* SiP2O7 (silicon pyrophosphate) in P2_1/c, no. 14: the RPA on the volume (on r2SCAN's orbitals) volume by the RPA 9.42 Å³ per atom [lab value: SiP2O7 (P63): volume = 11.48 Å³/atom (diffraction)]
* Na4B2O5 in C2/c, no. 15: HSE06 computed least direct gap 5.70 eV
* NaInSn2 intermetallic in P2_12_12_1, no. 19: r2SCAN net magnetic moment 0.0 μB per atom
* lanthanum vanadium nitride La3V2N6 in I4/mmm, no. 139: PBEsol+DMFT at 600 K, paramagnetic mass enhancement by DMFT 1.14, electronic heat capacity coefficient γ by DMFT, per formula unit 6.5 mJ/(mol K²), instantaneous local moment by DMFT 1.59 μB, lasting local moment by DMFT 0.09 μB, paramagnet's gap by DMFT 0.0 eV